CsAlGeO4 in Pma2, (011) surface by DFT-r2SCAN -> surface energy 0.94 J/m²
Ge4TeSe3 in Pmn21, (310) face by r2SCAN+rVV10 -> surface energy 0.34 J/m²
Sr3AlO4F in I4/mcm by DFT-HSE06 -> theoretical Eg 6.03 eV
Fe3Al2Si4 in Cmcm by DFT-r2SCAN -> atomic volume 12.2 Å3/atom [expt.: volume 12.81 Å³/atom (293 K, diffraction)]
Rb11La8Ta12O47(OH) in P1 by DFT-HSE06 -> formation enthalpy -2.87 eV per atom
Zr30Ag5In12Ga in I422, (110) face by DFT-r2SCAN -> surface energy 1.52 J/m²
Ti3Cd in Pm-3n by DFT-r2SCAN -> theoretical Eg 0.00 eV
TlCu2PSe3 in P213 by r2SCAN+rVV10 -> total magnetic moment per atom 0.00 Bohr magnetons per atom
La17GdCu6O36 in C2/m by r2SCAN+U -> calculated density 6.51 g/cm^3, formation energy with respect to competing phases 14 meV/atom
Al2Ti3Se8Br2 in R-3m, (0001) face by r2SCAN+rVV10 -> ionization energy 6.64 eV
HfTe in I41md, (112) face by r2SCAN+rVV10 -> surface energy 1.32 J/m²
Ho6Ir5 in Immm by DFT-r2SCAN (remark: 4f moments left out) -> total magnetic moment per atom 0.00 Bohr magnetons per atom
MgZnAs2 in P21/c by r2SCAN+rVV10 -> bulk modulus 64 GPa
In2GaAlAs4 in R3m by DFT-r2SCAN -> r2SCAN electronic dielectric constant 11.17
ZnAl2SiN4 in Pmn21, (110) face by DFT-r2SCAN -> ionization potential (semilocal DFT) 6.07 eV, depth of the conduction band minimum below the vacuum level in semilocal DFT 1.77 eV
La6YBiO12 in R-3, (21-34) surface by r2SCAN+rVV10 (remark: about 0.7 eV less on a face of like energy) -> ionization potential (semilocal DFT) 3.88 eV, depth of the conduction band minimum below the vacuum level in semilocal DFT 0.58 eV
Ag23PbTcSb7O32 in C2 by DFT-r2SCAN -> atomic volume 14.0 Å3/atom
MoGaAl in Cmcm, (010) face by DFT-r2SCAN -> vacuum work function 4.38 eV
Na4Li2(O2)(SO4)2 in I4/mmm by DFT-r2SCAN -> total magnetic moment per atom 0.00 Bohr magnetons per atom
AlIrBr2Cl4 in C2/c by r2SCAN+rVV10 -> formation enthalpy -1.18 eV per atom
double perovskite Sr2CdWO6 in P21/c by DFT-HSE06 -> theoretical smallest direct gap 4.76 eV
gallium sesquitelluride in P42/mnm by DFT-HSE06 -> theoretical Eg 1.20 eV [expt.: Ga2Te3 (F-43m): band gap 1.1 eV (298 K)]
Mg3CdO4 in Cmmm by DFT-r2SCAN -> calculated density 5.02 g/cm^3, formation energy with respect to competing phases 80 meV/atom, crystal binding energy relative to isolated atoms 4.66 eV per atom
Ni8RhGa in Cmmm by DFT-r2SCAN -> G-modulus 94 GPa, Young's modulus 247 GPa